DFT results

* AuAlS2 in C2/c, No. 15, (001) biaxial strain, ε = +0.75%: GGA-PBEsol (remark: doubtful) static k value 13
* LaNiSi2 in R3m, No. 160: HSE06 formation energy -0.7 eV/atom
* ordered Sn0.25Si0.375Ge0.375 in Pm, No. 6, uniaxially strained by +2% along [001]: GFN1-xTB (tight binding) mean atomic volume 25 Å³ per atom
* InAl2P3 in I-4m2, No. 119: HSE06 calculated bandgap 2.3 eV
* indium monosulfide in Pnnm, No. 58, (100) biaxial strain, ε = -1%: GGA-PBEsol mean atomic volume 23 Å³ per atom; vs observed: unstrained InS (Pnnm): volume 23.29 Å³/atom (diffraction)
* Sr2Cu in Fm-3m, No. 225: r²SCAN (remark: doubtful: the average over energy may be far from the value at the Fermi level itself, and can even change the other way) D(E) averaged from about 0.2 eV below to about 0.2 eV above EF 1.044 states/eV per atom
* Ta4AlW5 in P4/mmm, No. 123, (001) biaxial strain, ε = -1%: SevenNet-0 (machine-learned potential) mean atomic volume 17 Å³ per atom
* Rb2Sc2F4Br3Cl in I4mm, No. 107, (001) biaxial strain, ε = -4.5%: r²SCAN lattice constant a 5.488 Å, lattice parameter c 18.45 Å, ρ_calc 3.656 g/cm^3, average nearest-neighbor distance 2.408 Å, d_min(Sc–first shell) 1.942 Å, maximum distance from Sc to its first-shell neighbors 1.943 Å
* SrPt3P in P4mm, No. 99: HSE06 elastic stiffness constant C33 224.7 GPa, elastic stiffness constant C44 63.68 GPa, VRH Poisson's ratio 0.420, longitudinal wave velocity of the polycrystalline aggregate 3.578 km/s, transverse sound velocity vt of the polycrystalline aggregate 1.326 km/s, Debye temperature from elastic constants 170.1 K; vs observed: SrPt3P (tetragonal distorted antiperovskite (antipolar), P4/nmm): Debye temperature 190 K (ceramic, calorimetric, specific heat in 9 T field)
* ordered In0.2Ga0.8P0.2As0.8 in R3m, No. 160, +1.5% biaxial (0001) strain at constant perpendicular cell length: HSE06 calculated bandgap 0.8 eV
* RbZnI3 in Cmc21, No. 36: r²SCAN (remark: doubtful) harmonic average of the effective mass of holes over crystal directions 1.566 m_0
* ZnSiN2 in R-3m, at 8 GPa: GGA-PBEsol lattice constant a 2.794 Å, lattice parameter c 14.74 Å, ρ_calc 6.072 g/cm^3, average nearest-neighbor distance 1.968 Å, d_min(N–first shell) 1.901 Å, maximum distance from N to its first-shell neighbors 1.901 Å
* CdPb2Se3 in P-3m1: HSE06 electron effective mass 0.23 m_0
* ordered Sn0.5Ge0.5Pb3 in P3m1, No. 156: HSE06 elastic stiffness constant C33 55.84 GPa, elastic stiffness constant C44 12.71 GPa, VRH Poisson's ratio 0.318, longitudinal wave velocity of the polycrystalline aggregate 2.571 km/s, transverse sound velocity vt of the polycrystalline aggregate 1.328 km/s, Debye temperature from elastic constants 131.3 K
* Rb3YCl6 in R-3: r2SCAN+D3(BJ)-ATM (remark: doubtful) harmonic average of the effective mass of holes over crystal directions 4.880 m_0
* Hf2Ti3NbN6 in P-6m2, No. 187: GGA-PBEsol formation energy -1.7 eV/atom